1. dwornikite (NiSO$_{4}$·H$_{2}$O): B3LYP bulk elastic modulus 61 GPa; vs measured: bulk modulus = 63.4 GPa (single crystal, single-crystal XRD in a diamond-anvil cell to 2.3 GPa)
2. hcp hafnium: AM05 bulk elastic modulus 114 GPa; vs measured: bulk modulus = 109 GPa
3. cubic scandium trifluoride: HSE06 hybrid DFT bulk elastic modulus 97 GPa; vs measured: bulk modulus = 60 GPa (powder, high-pressure diffraction in silicone oil)
4. BGO (BGO): revPBE bulk elastic modulus 36 GPa